| Formula | Space group | System | Method | Remark | Calculated band gap [eV] | measured |
|---|---|---|---|---|---|---|
| Cs2ZrCl6 | Fm-3m | - | HSE06 | - | 5.11 | Cs2ZrCl6 (Fm-3m): optical gap = 4.77 eV (nanostructure, UV-visible absorption onset) |
| Zn$_{5}$S$_{2}$SeTe$_{2}$ | I$\bar{4}$m2, #119 | - | HISS | - | 2.31 | - |
| MnPt$_{7}$Si$_{2}$ | I4/mmm, #139 | - | HSE12s | not the ground state | 0.00 | - |
| Au$_{4}$Sn$_{2}$Bi$_{3}$ | C2/m, #12 | - | HSE12s | - | 0.00 | - |
| HgGeS | P3m1 | (11-20) surface, 7.1 Å film | HSE06 | - | 1.53 | - |
| PdNiCu$_{4}$ | P4/mmm, #123 | - | BEEF-vdW | - | 0.00 | - |
| (001)-oriented Pt$_{2}$Cu surface | Pnma, #62 | film thickness 4.1 Å | HSE06 | - | 0.00 | - |
| (001)-oriented V$_{4}$CuTe$_{8}$ surface | F$\bar{4}$3m, #216 | film thickness 16.1 Å | PBEsol | - | 0.00 | - |
| (010)-oriented MgSc$_{5}$N$_{6}$ surface | C2/m, #12 | film thickness 4.7 Å | HISS | - | 0.00 | - |
| AuAlSe$_{2}$ | I$\bar{4}$2d, #122 | - | PBEsol | doubtful: the gap is so narrow that the bands may be crossed or inverted | 0.05 | - |
| (110)-oriented Ta$_{8}$Cr surface | I4/mmm, #139 | film thickness 20.6 Å | HSE06 | - | 0.00 | - |
| (11$\bar{2}$0)-oriented CoPdNi$_{4}$ surface | P3m1, #156 | film thickness 7.6 Å | AM05 | - | 0.00 | - |
| In$_{3}$P$_{2}$Sb | Cm, #8 | - | GW (G₀W₀@r2SCAN) | - | 0.41 | - |
| ZrTeHI | R3m, #160 | sheet, 1 ML | r2SCAN+D3(BJ) | - | 1.84 | - |
| (110)-oriented YScPt$_{2}$ surface | Fm$\bar{3}$m, #225 | film thickness 7.1 Å | HSEsol | - | 0.00 | - |
| P$_{2}$S$_{3}$ | Pnma, #62 | - | r2SCAN+D3(BJ) | - | 0.89 | - |
| (11$\bar{2}$0)-oriented RuRh$_{3}$Co$_{2}$ surface | P3m1, #156 | film thickness 4.0 Å | PBEsol+DMFT | - | 0.00 | - |
| BaAu3TlIn2 | Pm | - | r2SCAN+D3(BJ)-ATM | - | 0.00 | - |
| TaCu$_{2}$Al | P4mm, #99 | - | HSE06 | - | 0.00 | - |
| (010)-oriented CuGe$_{2}$P$_{3}$ surface | Imm2, #44 | film thickness 11.3 Å | r2SCAN | - | 0.00 | bulk CuGe2P3 (phase not stated): band gap = 0.9 eV (298 K) |
| Mn4VPtC2 | Immm | - | r2SCAN | - | 0.00 | - |
| (111)-oriented Sc$_{2}$Ni$_{6}$B surface | Fm$\bar{3}$m, #225 | film thickness 8.6 Å | PBEsol | - | 0.00 | - |
| (010)-oriented Ga$_{3}$NPAs surface | Imm2, #44 | film thickness 3.7 Å | HSE06 | - | 1.41 | - |
| Zr$_{6}$GaBi$_{2}$ | P$\bar{6}$2m, #189 | - | MS1 | - | 0.00 | - |